According to r2SCAN, Ge2N2O (Cmc21) (+3% uniaxial strain along [010]) has a calculated minimum direct band gap of 3.394 eV.
According to r2SCAN+D3(BJ), monoclinic Mg2 O4 Ti1 (C2/m) has an average volume per atom of 11.5 Å3/atom.
According to r2SCAN, cubic C4 Hf3 Zr1 (Pm-3m) has an electrical resistivity at 300 K of 16.1 μΩ·cm.
According to r2SCAN, α-MgSO4 has an average volume per atom of 11.6 Å3/atom. As measured, it has a volume of 11.03 Å³/atom (300 K, diffraction).
At the HSE06 level, AgCuAl2S2Te2 (C2) (remark: doubtful) shows a hole effective mass (harmonic mean over directions) of 0.736 m_0.
At the LDA level, monoclinic Hf1 Se2 Te2 Ti1 (P2/m) (+1% uniaxial strain along [010]) shows a calculated energy gap of 0.00 eV.
At the MS2 level, monoclinic Cd1 Hg1 S1 Te1 (Pm) shows a calculated energy gap of 0.00 eV.
At the B3LYP level, trigonal Ge1 Si1 (P3m1) (at 4.5 GPa) shows a frequency of the lowest Γ-point optical mode (negative values denote imaginary frequencies) of 63.74 cm⁻¹.
At the HSE06 level, rhombohedral Bi2 Se3 (R-3c) shows an average volume per atom of 31.3 Å3/atom. When Bi2 Se3 (R-3m) is measured, the volume is 28.38 Å³/atom (diffraction).
At the PBEsol level, Mg2Cd3ZnS6 (P-4m2) shows a ΔEf of -0.93 eV per atom.
At the r2SCAN level, rhombohedral As1 K1 Li2 (R-3m) shows an effective mass of electrons of 0.24 m_0.
According to PBEsol, hexagonal C2 In1 V3 (P6_3/mmc) has a calculated energy gap of 0.00 eV.
At the r2SCAN level, cubic C2 Ga1 In1 Mn6 (Fm-3m) shows a frequency of the lowest Γ-point optical mode (negative values denote imaginary frequencies) of 104.7 cm⁻¹.
At the HSE06 level, scheelite-type CaMoO4 (I4_1/a) (+2% uniaxial strain along [001]) shows a calculated energy gap of 4.90 eV. Measurements on unstrained CaMoO4 (tetragonal scheelite, I41/a) find a band gap of 3.79 eV (powder, UV-vis diffuse reflectance).
According to EAM (force field), hexagonal Co1 Pt5 (P-62m) has an average volume per atom of 14.4 Å3/atom.
According to MACE-MPA-0 (machine-learned potential), tetragonal Pd1 Pt1 Si4 (P4/mmm) (at 5 GPa) has a frequency of the lowest Γ-point optical mode (negative values denote imaginary frequencies) of 17.25 cm⁻¹.
According to r2SCAN, orthorhombic Ga5 N3 O3 (Pmm2) (remark: doubtful) has a hole effective mass (harmonic mean over directions) of 2.536 m_0.
According to HSE06, orthorhombic Al1 Ca3 In2 (Cmmm) (on the lattice of Ca3In2Sn) has a N(E) within ~0.2 eV of EF of 0.368 states/eV per atom.
According to r2SCAN, orthorhombic Si2 Ta1 W2 Zr1 (Fmm2) has a frequency of the lowest Γ-point optical mode (negative values denote imaginary frequencies) of 87.42 cm⁻¹.
At the PBEsol level, monoclinic Al3 As1 P1 Sb1 (Cm) (at 1 GPa) shows an average volume per atom of 23.6 Å3/atom.
According to r2SCAN, Cd2In3AlO8 (R-3m) has a ΔEf of -1.92 eV per atom.
At the PET-OMat-S (machine-learned potential) level, cubic Ga1 Nb6 Ni1 (Pm-3) shows an average volume per atom of 17.1 Å3/atom.
At the PBEsol+D3(BJ) level, tetragonal Cs3 Rb1 Se2 (P-4m2) shows a calculated minimum direct band gap of 1.916 eV.
At the r2SCAN level, trigonal Ag2 Ba1 Mg1 O8 V2 (P-3) (+1.5% uniaxial strain along [1-100]) shows an energy relative to the unstrained structure of 0.977 meV per atom and an applied uniaxial stress (σ > 0 for tension) of 1.532 GPa.